DFT results

Q: What does HSE06 hybrid DFT give for Mo9O26 in P2/c?
A: The volume is 14.4 Å³/atom.
Experiment gives it a volume of 13.86 Å³/atom (diffraction).

Q: What does r2SCAN meta-GGA give for ordered Hf₀.₅Zr₀.₅RuH₃ in Fm3̄m?
A: The volume is 8.7 Å³/atom.

Q: What does r2SCAN meta-GGA give for Pd₆Si in Cmcm?
A: The volume is 14.8 Å³/atom.

Task: estimate the r2SCAN meta-GGA result for Nb₆InTe₈ in P6̄.
Answer: volume 24.8 Å³/atom

Task: estimate the r2SCAN meta-GGA result for Y₄GeS₃ in R3̄m.
Answer: volume 22.4 Å³/atom

Task: estimate the r2SCAN meta-GGA result for Cu₃DyS₃ in R3̄.
Answer: volume 17.4 Å³/atom

Task: estimate the r²SCANh result for RuTi₇Zn₈N₁₆ in P1.
Answer: volume 11.9 Å³/atom

Task: estimate the r²SCANh result for IrIn₁₅Se₁₆S₈ in Cm.
Answer: volume 33.6 Å³/atom